DFT results

PBEsol run on (010)-oriented NiSi surface (No. 59), 8.1 Å thick film finished: electron work function = 4.91 eV [experiment: NiSi (Pnma): work function 4.82 eV]
PBEsol run on Ti₂VCN₂ (No. 71) finished: E_f = -1.42 eV per atom
PBE run on TiGa₃, (100) thin film, ~8 Å thick, outermost Ga replaced by Si finished: electron work function = 4.23 eV
r²SCAN run on Ba3Zr2O7 (I4/mmm), neutral O vacancy (site 2 of 3), 24-atom cell finished: total spin magnetic moment of the cell = 0.000 Bohr magnetons, maximum site-projected spin moment = 0.000 Bohr magnetons
PBE+D3 run on In3GaTeSe3 (Cm), sheet, 2 layers (remark: doubtful) finished: E_vac − E_VBM = 5.63 eV
PBEsol run on Zr₃Ge₃N₈ (No. 166), neutral vacancy on the zirconium sublattice (4-fold site), calculated in a cell of 28 atoms finished: mean outward displacement of first-shell atoms from the defect site = 0.269 Å, maximum atomic displacement in the host lattice = 0.334 Å
PBEsol run on ScCu₂N₂I (No. 187) finished: second-order elastic constant C33 = 180.4 GPa, second-order elastic constant C44 = 30.66 GPa, Poisson's ratio (Voigt–Reuss–Hill average) = 0.325, longitudinal sound speed in the polycrystalline material = 5.139 km s⁻¹, polycrystalline transverse sound velocity = 2.617 km s⁻¹, Debye temperature from elastic constants = 361.4 K
PBEsol+D3 run on ordered AlP₀.₂₅As₀.₅Sb₀.₂₅ (No. 25), neutral phosphorus antisite on the antimony site, 32-atom supercell, referenced to the pure elements (remark: doubtful: it includes the strain energy of another functional's geometry) finished: formation enthalpy = -0.82 eV
PBEsol run on Co₂Ni₃CuAl₆ (No. 25) finished: mean density of states in a window of roughly ±0.4 eV centred on EF = 0.432 states/eV per atom
PBE+D3(BJ) run on (111)-oriented fluorite CeO₂ surface, 9.5 Å thick film finished: conduction band minimum below the vacuum level = 4.47 eV [experiment: CeO2 (Fm-3m): electron affinity 4 eV (from conduction band minimum versus vacuum)]
r²SCAN run on LaAuGe (No. 186), aluminum-on-germanium substitution, dopant: Al, 25% finished: mean density of states in a window of roughly ±0.4 eV centred on EF = 0.436 states/eV per atom
PET-OMat-S (machine-learned potential) run on ordered In₀.₅Ga₀.₅N (No. 156), neutral vacancy on the nitrogen sublattice (next to 3 Ga and 1 In), 36-atom supercell, referenced to the pure elements finished: formation enthalpy = 1.97 eV
MACE-MPA-0 (machine-learned potential) run on NaNbS₂ (No. 194) finished: average volume per atom = 18.3 Å3/atom [experiment: volume 17.81 Å³/atom (diffraction)]
PBE run on IrCoCu₂Al₄ (No. 99) finished: mean density of states in a window of roughly ±0.4 eV centred on EF = 0.261 states/eV per atom, DOS spin polarization near EF = 10.08 %, maximum site-projected spin moment = 0.738 Bohr magnetons
MACE-MPA-0 (machine-learned potential) run on InAlSe3 (Cc) finished: Debye temperature from elastic constants = 202.1 K
PBE+D3 run on (010)-oriented Na₂Ag₃Cl₅ surface (No. 12), 7.9 Å thick film finished: E_vac − E_VBM = 5.10 eV
HSE06 run on LaNbO₄ (No. 13) finished: calculated VBM–CBM gap = 4.89 eV [experiment: LaNbO4 (C2/c): optical gap 4.35 eV (from a fit that allows for excitons, at an unstated temperature, by diffuse reflectance, on a powder)]
RPBE run on Ta₂NbCo₈Al (No. 12) finished: calculated VBM–CBM gap = 0.00 eV
PET-OMat-S (machine-learned potential) run on GeC₃ (No. 115), neutral vacancy on the germanium sublattice, 32-site supercell, μ_C at the C-rich limit finished: formation enthalpy = 5.12 eV
PBE run on (11-20)-oriented VNbCN surface (No. 156), 8.7 Å thick film finished: mean nearest-neighbor separation = 2.034 Å, slab thickness between the outermost nuclei = 7.292 Å, shortest interatomic distance = 1.887 Å
EAM (force field) run on TaW3Mo (Fmm2), (010) surface, 4.5 Å film finished: surface energy γ = 2.36 J/m²
PBE run on ordered Na₀.₅Li₀.₅NbBr₆ (No. 7), two-dimensional (2D) nanosheet, number of layers: 1 (remark: doubtful) finished: CBM effective mass = 1.60 mₑ
r2SCAN+rVV10 run on TaMoSe₃Te (No. 156), neutral molybdenum self-interstitial, 24-atom supercell, referenced to the pure elements (remark: doubtful: it includes the strain energy of another functional's geometry) finished: formation enthalpy = 1.26 eV
LDA run on ordered Na₃.₅Li₀.₅B₂O₅ (No. 1) (remark: doubtful: it includes the strain energy of another functional's geometry) finished: ΔH_mix relative to Na₄B₂O₅ (C2/c) and Li₄B₂O₅ (C2/c) = 12.68 meV atom⁻¹